Simulation summary

ZnPbO2 [P4mm, tetragonal], uniaxial [110] strain of +1.6%, laterally clamped / HSE06@PBE / computed lowest direct band-gap energy E_dir: 3.069 eV
MgGeN2 [P3m1], +6.75% shear strain between [1-100] and [0001] / HSE06 / computed lowest direct band-gap energy E_dir: 1.416 eV; vs experimental value: MgGeN2 (Pna21): band gap = 4.28 eV (film, optical transmittance)